- LiGaSe2 (Pna21), on the r2SCAN structure: DD-r2SCANH with spin-orbit coupling calculated E_gap 3.70 eV; vs expt.: band gap 3.3 eV (powder, diffuse reflectance)
- EuB6 (Pm-3m): r²SCAN cell length a 4.149 Å; vs expt.: a = 4.186 Å (X-ray diffraction)
- Th3P4-type La3Te4: AM05 E_f -1.60 eV per atom
- green phase BaTm2CuO5: LDA static dielectric constant ε0 20.6; vs expt.: static permittivity 12.8 (ceramic, microwave frequency)
- CaTa2O6 (Pnma): r2SCAN+D3 static dielectric constant ε0 37.8; vs expt.: CaTa2O6 (phase not stated): static permittivity 21.2 (ceramic, microwave frequency)
- YBCO (Ba2YCu3O7): LDA (remark: without LO-TO splitting) highest optical phonon frequency at Γ 598 1/cm
- geikielite (MgTiO3) (R-3): HSE06 (remark: of the electrons alone, at long wavelengths) index of refraction 2.02, birefringence magnitude 0.233; vs expt.: refractive index 2.19 (geikielite (hexagonal), mean index)
- Magnéli phase V4O7: vdW-DF-cx site-resolved spin magnetic moment of V 1.23 μB
- half-Heusler MnIrSn: r2SCAN+D4 E_f -0.32 eV per atom
- γ-Ge3N4: r2SCAN0 calculated direct band gap 4.65 eV
- B2 YIr (Pm-3m): LDA E_f -0.79 eV per atom; vs expt.: formation enthalpy -132 kJ/mol, or -0.683 eV/atom (powder, direct synthesis calorimetry at 1473 K)
- C15 NbCo2: optB86b-vdW site-resolved spin magnetic moment of Nb 0.00 μB, site-resolved spin magnetic moment of Co 0.00 μB
- alpha-Fe2O3 (R-3c): r2SCAN+rVV10 K0 215 GPa; vs expt.: bulk modulus 202.7 GPa (corundum type (alpha), ceramic, ultrasonic)
- triclinic RuP4: r2SCAN+rVV10 E_f -0.54 eV per atom
- zero-dimensional perovskite Cs4PbBr6 (R-3c): LDA E_f -1.59 eV per atom
- Ba2YInTe5 (Cmc21): BEEF-vdW cell length a 4.606 Å, unit cell dimension b 20.680 Å, c-axis lattice parameter 14.449 Å; vs expt.: a = 4.514, b = 20.087, c = 14.093 Å (153 K, diffraction, on the paper's own axes)